formula & space group & system & method & remark & result & experimental value \\
\hline
Cd$_2$Se$_3$Zn & P31m & S atom occupying a Se lattice site (SSe) (next to 3 Cd and 1 Zn), 1 in 18 & DSH & - & computed largest gap near E$_F$ 2.306 eV; computed gap between the highest occupied and lowest unoccupied levels 2.306 eV & undoped Cd2Se3Zn (alloy, P63mc): band gap 1.99 eV (295 K, photoluminescence) \\
Mg$_2$SSe$_2$Zn & Cmc2$_1$ & (100) surface, 18.5 Å film & HISS+SOC & doubtful: it includes the strain energy of another functional's geometry & surface energy per unit area 0.53 J/m^2 & - \\
orthorhombic InS & - & - & r2SCAN50 & - & computed VBM–CBM gap 3.77 eV & band gap 2.11 eV (orthorhombic, single crystal, 10 K, optical absorption) \\
Fe5Al4Si & P4/mmm & (110) surface, 4.0 Å film & vdW-DF2 & - & net magnetic moment μ 0.82 μB/atom & - \\